Calculated properties

PdIrCo3 (P2/m) / RPBE (remark: doubtful: it includes the strain energy of another functional's geometry) / E_f: 0.14 eV/atom
TiNb2MoN4 (No. 187), point defect Bi(Mo), 1 in 4 / r²SCAN+rVV10 / electronic DOS in a window of about ±0.4 eV centered on the Fermi energy: 0.508 states/eV per atom
Fe2Co3PdNi2 (No. 47) / MACE-MPA-0 (machine-learned potential) / volume per atom: 11.9 A^3/atom
Yb2SO (No. 123) / PBE (remark: doubtful) / theoretical density: 9.042 g/cc / average nearest-neighbour interatomic distance: 2.620 Å / average distance from O to its 6 nearest neighbors: 2.625 Å
HfZrSe3Te (No. 6), sheet, 1 layer / LDA / cleaving energy: 0.30 J/m2
MgZn2O3 (No. 186), neutral point defect Zn(Mg), 48-atom cell, from the pure elements / PBEsol / ΔE_f: 2.36 eV
ScLaBiAlO6 (No. 146) / LDA / bulk modulus K: 160 GPa
In3Al3Sb2PAs3 (No. 157) / HSE06 (remark: doubtful: it includes the strain energy of another functional's geometry) / ΔH_mix relative to InAlPAs (P3m1) and InAlSbAs (P3m1): -8.608 meV per atom
CoNiGe2(010) (No. 31), 5.3 Å film / r2SCAN / electronic DOS in a window of about ±0.2 eV centered on the Fermi energy: 0.908 states/eV per atom
wurtzite AlAs (P63mc), (10-10) surface, 17.4 Å film / LDA (remark: doubtful: it includes the strain energy of another functional's geometry) / surface energy σ: 0.81 J/m2
anti-Ruddlesden-Popper Ca4P2O / PBEsol / a-axis lattice constant: 4.458 Å / c-axis lattice parameter: 14.92 Å / theoretical density: 2.669 g/cc / average nearest-neighbour interatomic distance: 2.507 Å / shortest interatomic distance: 2.229 Å [experimental value: a = 4.497 Å]
HAlO2, sheet / PBE / E_vac − E_CBM: 1.42 eV
double perovskite LiBa2ReO6(110) (No. 225), 8.6 Å film / PBEsol / E_vac − E_CBM: 3.99 eV
MgCdTeSe (No. 24) / PBE+D3 / volume per atom: 30.9 A^3/atom
BaSr2Ti2SnO9 (No. 156), neutral point defect Ti(Sr) (site 1 of 2), 30-atom cell / HSEsol (remark: doubtful: the moment doesn't fit the electron count, so bands are partly filled on this k-mesh) / computed largest E_g near the Fermi energy: 2.058 eV / computed energy separation between the highest filled and lowest empty states: 0.000 eV / net magnetic moment of the simulation cell (spin only): 1 μ_B / largest on-site spin moment: 0.780 μ_B
Sc2In(11-20) (No. 194), 7.5 Å film / PBEsol / electronic DOS in a window of about ±0.2 eV centered on the Fermi energy: 1.404 states/eV per atom
C49 ZrSi2(001), 9.1 Å film / PBEsol / electronic DOS in a window of about ±0.2 eV centered on the Fermi energy: 0.323 states/eV per atom
GaAlO3 (No. 146), neutral point defect V(Ga) (6-fold site), 40-atom cell, from the pure elements / PBEsol / ΔE_f: 9.65 eV
CdZnS2(11-20) (No. 156), 5.9 Å film / r2SCAN / computed band gap: 2.70 eV
Lu2Zn17 (R-3m), Al substituting for Zn (10-fold site), 1 in 34 / PBEsol / electronic DOS in a window of about ±0.4 eV centered on the Fermi energy: 0.215 states/eV per atom
GdB12(001) (No. 225), 7.5 Å film / PBEsol / total magnetic moment per atom: 0.53 Bohr magnetons per atom
AgZn2InSe4 (P1), Sn substituting for In, 1 in 4 / PBE / a-axis lattice constant: 4.186 Å / cell parameter along the b axis: 7.243 Å / c-axis lattice parameter: 7.361 Å / mean dopant–neighbour distance over the 4 closest atoms: 2.723 Å / volumetric strain based on volume per atom: 0.733 %
stishovite (SiO2) (P42/mnm), (100) surface, 18.9 Å film / PBEsol / ionization potential (IP): 8.49 eV [experimental value: SiO2 (amorphous): ionisation energy 9.4 eV]
InAsCrO6 (P312) / MACE-MPA-0 (machine-learned potential) / bulk modulus K: 152 GPa